| compound | space group | case | experiment | functional | remark | result |
|---|---|---|---|---|---|---|
| tungsten molybdenum silicide (W2MoSi6) | Immm | Ge_Si center (next to 1 Mo, 5 Si and 4 W), 1 out of 18 | - | DFT (PBE) | - | DOS near EF (about ±0.4 eV) 0.142 states/eV per atom |
| PbSiO3 | Cm | - | PbSiO3 (P2/c): volume = 14.93 Å³/atom (diffraction) | SevenNet-l3i5 (machine-learned potential) | - | atomic volume 15.3 Å3/atom |
| magnesium zinc sulfide (MgZn2S3) | Cm | neutral V_Zn center (site 2 of 4), 36-atom supercell, referenced to the pure elements | - | DFT (PBE) | - | formation energy E_f 4.33 eV |
| NiAs-type CrSb | P63/mmc | (11-20) surface, 7.9 Å film | - | MACE-MPA-0 (machine-learned potential) | - | surface energy per unit area 0.96 J m-2 |
| intermetallic RuAl2 | I4/mmm | neutral V_Ru center, 27-atom host supercell, Al-rich regime | - | DFT (PBE) | - | formation energy E_f 0.86 eV |
| delta-GaSe | - | ultrathin sheet, 2 layers thick | GaSe (P63mc): band gap = 2.3 eV (film, 3 layers, 77 K, scanning tunnelling spectroscopy) | DFT (LDA) | - | calculated bandgap 1.30 eV |
| TaC | F-43m | (110) surface, 10.1 Å film | TaC (Fm-3m): work function = 3.8 eV | DFT (r2SCAN) | - | work function φ 3.99 eV |
| gallium indium nitride (GaInN2) | C2/m | - | - | DFT (PBEsol) | - | highest Γ-point phonon frequency of the simulation cell 561.4 cm⁻¹ |
| TlBiTe2 | - | (11-20) film, about 11 Å thick, with Lu for the outermost Bi | - | PW91 | - | conduction band minimum below the vacuum level 4.01 eV |
| Bi4Sb2Te9 | - | neutral Bi_Te center (next to 3 Bi) in a sheet, 30 atoms/cell | - | DFT (r2SCAN) | - | thickness d from the bottommost to the topmost atom 7.791 Å; mean outward displacement of first-shell atoms from the defect site -0.109 Å; largest displacement of a host atom 0.162 Å |
| In2AlP2Sb(100) surface | Imm2 | thickness t = 6.3 Å | - | PBEsol+D3(BJ) | doubtful: it includes the strain energy of another functional's geometry | surface energy per unit area 0.93 J m-2 |
| chalcopyrite CuInSe2 | I-42d | (110) surface, 8.2 Å film | CuInSe2 (I-42d): ionisation energy = 5.65 eV (single crystal, (011) face, photoelectron spectroscopy) | DFT (PBEsol) | - | ionisation energy 5.05 eV |
| PdCoO2 delafossite(11-20) surface | - | thickness t = 5.6 Å | bulk PdCoO2 (delafossite, R-3m): band gap = 0 eV (metallic, no gap) | DFT (PBE) | - | calculated bandgap 0.00 eV |
| SnSSe | P-3m1 | biaxially strained by -0.8% in the ordered crystal's own (0001) plane | unstrained SnSSe (CdI2 type (C6), P-3m1): a = 3.716 Å | PBE+D3(BJ) | - | lattice constant a 3.725 Å; c-axis lattice parameter 11.90 Å |
| Nb2V2CN3(010) surface | Cm | thickness t = 7.6 Å | - | revPBE | - | work function φ 3.23 eV |
| gallium aluminum nitride (GaAl3N4) | Pm | O_N center (site 2 of 4), 1 out of 16 | Al0.75Ga0.25N (alloy, wurtzite, P63mc): band gap = 5.25 eV (film, 300 K, deep-UV photoluminescence) | HSEsol | - | calculated largest Eg near the Fermi energy 3.098 eV; calculated energy gap between occupied and unoccupied states 0.602 eV; total spin moment ms of the cell 0.988 μB; largest local magnetic moment (spin contribution) 0.126 μB |
| CuInSSe | R3m | neutral S vacancy, 28-atom cell, from the pure elements | - | vdW-DF | doubtful: it includes the strain energy of another functional's geometry | formation energy E_f 1.00 eV |
| Al2PAs | P3m1 | neutral V_As center, biaxially strained by +1.2% in the (0001) plane, supercell of 36 atoms, pure-element chemical potentials | - | DFT (r2SCAN) | doubtful: it includes the strain energy of another functional's geometry | formation energy E_f 4.80 eV |
| ferroelectric LiNbO3 | R3c | (11-20) surface, 5.1 Å film | - | DFT (PBE) | doubtful: it includes the strain energy of another functional's geometry | surface energy per unit area 0.72 J m-2 |
| tantalum titanium silicide (TaTi3Si4) | Pmmm | Zr_Ti center (site 2 of 3), with 8.33% zirconium | - | DFT (PBEsol) | - | DOS near EF (about ±0.4 eV) 0.586 states/eV per atom |
| α-AlH3(11-20) surface | - | thickness t = 6.7 Å | bulk AlH3 (R-3c): optical gap = 3.72 eV (powder, UV-vis diffuse reflectance absorption edge) | PBE0@PBE | - | calculated min. direct gap 4.358 eV |
| delta′-NbN | P63/mmc | (10-10) surface, 5.0 Å film | - | DFT (r2SCAN) | - | DOS near EF (about ±0.2 eV) 0.544 states/eV per atom |
| Ni3Al4 | C2/m | - | - | DFT (PBEsol) | - | DOS near EF (about ±0.2 eV) 0.496 states/eV per atom |
| zirconium tantalum telluride (ZrTaTe4) | P-3m1 | - | - | rev-vdW-DF2 | - | lattice constant a 3.791 Å; c-axis lattice parameter 13.51 Å |